Calculated properties

At the HSE06 level, Ga2SbP (I-42d, no. 122) shows a calculated smallest direct band-gap energy Eg,dir of 1.71 eV and a calculated band gap in the presence of spin-orbit coupling of 1.51 eV. At the HSE06 level, Er2SiBr2 (P-3m1) (remark: 4f levels left out) shows a calculated smallest direct band-gap energy Eg,dir of 0.77 eV. At the HSE06 level, BaSnTeO6 (P312, no. 149) shows a calculated smallest direct band-gap energy Eg,dir of 4.65 eV and a calculated band gap in the presence of spin-orbit coupling of 4.56 eV. At the HSE06 level, Zn5TeSe4 (I-4m2, no. 119) shows a calculated smallest direct band-gap energy Eg,dir of 2.07 eV. According to HSE06, LiBaBS3 (P21/c, no. 14) has a calculated smallest direct band-gap energy Eg,dir of 3.09 eV and a calculated band gap in the presence of spin-orbit coupling of 3.09 eV. According to HSE06, Li3AlGeO5 (Pna21, no. 33) has a calculated smallest direct band-gap energy Eg,dir of 6.11 eV. At the HSE06 level, BiInTe (Pnma, no. 62) shows a calculated smallest direct band-gap energy Eg,dir of 1.07 eV and a calculated band gap in the presence of spin-orbit coupling of 0.51 eV. At the HSE06 level, Ti3Sn2O10 (P-421m, no. 113) shows a calculated smallest direct band-gap energy Eg,dir of 3.56 eV. At the HSE06 level, Ag2SiSe3 (Cmc21, no. 36) shows a calculated smallest direct band-gap energy Eg,dir of 1.80 eV and a calculated band gap in the presence of spin-orbit coupling of 1.48 eV. At the HSE06 level, Ba2Gd2O5 (P4mm, no. 99) shows a calculated smallest direct band-gap energy Eg,dir of 3.90 eV. At the HSE06 level, Sr2GaTaO6 (I4/m, no. 87) shows a calculated smallest direct band-gap energy Eg,dir of 5.70 eV and a calculated band gap in the presence of spin-orbit coupling of 5.60 eV. According to HSE06, CuIn2AsTe2 (Cc, no. 9) has a calculated smallest direct band-gap energy Eg,dir of 0.70 eV. According to HSE06, LiMoSbO6 (Pna21, no. 33) has a calculated smallest direct band-gap energy Eg,dir of 3.90 eV. At the r²SCAN+rVV10 level, K2Pb3I8 (C2/m, no. 12) shows a calculated smallest direct band-gap energy Eg,dir of 3.23 eV. According to HSE06, La2MgO4 (Cmce) has a calculated smallest direct band-gap energy Eg,dir of 4.85 eV, a calculated band gap in the presence of spin-orbit coupling of 4.82 eV, a D_calc of 6.34 g/cm3 and an E_hull (compound itself excluded from the hull) of 58 meV/atom. At the HSE06 level, Mg2SnF6 (P-31m, no. 162) shows a calculated smallest direct band-gap energy Eg,dir of 5.73 eV, a D_calc of 3.77 g/cm3 and an E_hull (compound itself excluded from the hull) of 50 meV/atom. At the HSE06+D3 level, TiSeCl (P21/m, no. 11) shows a calculated smallest direct band-gap energy Eg,dir of 1.29 eV, a D_calc of 4.15 g/cm3 and an E_hull (compound itself excluded from the hull) of 52 meV/atom. At the HSE06 level, CuBSeS (I212121) shows a calculated smallest direct band-gap energy Eg,dir of 2.58 eV and a calculated band gap in the presence of spin-orbit coupling of 2.56 eV. In experiments on CdAl2S4 (I-4), the band gap is 3.82 eV (single crystal, 295 K, transmittance and reflectance). In experiments on CdAl2S4 (tetragonal, I-4), the band gap is 4.2 eV (approximate). According to HSE06, spinel CdAl2S4 (Fd-3m, no. 227) has a calculated smallest direct band-gap energy Eg,dir of 3.54 eV and a calculated band gap in the presence of spin-orbit coupling of 3.49 eV. According to HSE06, Li3Zn2SbO6 (C2/m, no. 12) has a calculated smallest direct band-gap energy Eg,dir of 4.77 eV and a calculated band gap in the presence of spin-orbit coupling of 4.60 eV. According to HSE06, Y2O2(CN2) (P-3m1, no. 164) has a calculated smallest direct band-gap energy Eg,dir of 5.21 eV, a calculated band gap in the presence of spin-orbit coupling of 5.20 eV, a D_calc of 4.28 g/cm3 and an E_hull (compound itself excluded from the hull) of -58 meV/atom. According to HSE06, Bi3ScS6 (R-3, no. 148) has a calculated smallest direct band-gap energy Eg,dir of 2.36 eV and a calculated band gap in the presence of spin-orbit coupling of 1.78 eV. At the HSE06 level, Mg3Hg2Se5 (I-4m2, no. 119) shows a calculated smallest direct band-gap energy Eg,dir of 1.45 eV. At the HSE06 level, MgScGaO4 (R3m, no. 160) shows a calculated smallest direct band-gap energy Eg,dir of 5.03 eV and a calculated band gap in the presence of spin-orbit coupling of 5.01 eV. At the HSE06 level, Ba3CoO5 (I4/mcm, no. 140) shows a calculated smallest direct band-gap energy Eg,dir of 2.06 eV. At the HSE06 level, rhombohedral perovskite BiAlO3 shows a calculated smallest direct band-gap energy Eg,dir of 4.08 eV and a calculated band gap in the presence of spin-orbit coupling of 3.61 eV. At the HSE06 level, ScInN2 (Pna21, no. 33) shows a calculated smallest direct band-gap energy Eg,dir of 3.38 eV, a D_calc of 5.25 g/cm3 and an E_hull (compound itself excluded from the hull) of 183 meV/atom. According to HSE06, Mg4HgS5 (Cmc21, no. 36) has a calculated smallest direct band-gap energy Eg,dir of 3.33 eV, a calculated band gap in the presence of spin-orbit coupling of 3.31 eV, a D_calc of 3.26 g/cm3 and an E_hull (compound itself excluded from the hull) of 13 meV/atom. At the HSE06 level, Sc3TaO7 (C2221) shows a calculated smallest direct band-gap energy Eg,dir of 5.22 eV. According to HSE06, Hg2CdTe3 (Cc, no. 9) has a calculated smallest direct band-gap energy Eg,dir of 0.47 eV and a calculated band gap in the presence of spin-orbit coupling of 0.17 eV. At the HSE06 level, MgZn3Se4 (I-42m, no. 121) shows a calculated smallest direct band-gap energy Eg,dir of 2.62 eV, a calculated band gap in the presence of spin-orbit coupling of 2.48 eV, a D_calc of 4.65 g/cm3 and an E_hull (compound itself excluded from the hull) of 10 meV/atom. According to HSE06, Ba2ThS4 (I-42d, no. 122) has a calculated smallest direct band-gap energy Eg,dir of 2.83 eV and a calculated band gap in the presence of spin-orbit coupling of 2.82 eV.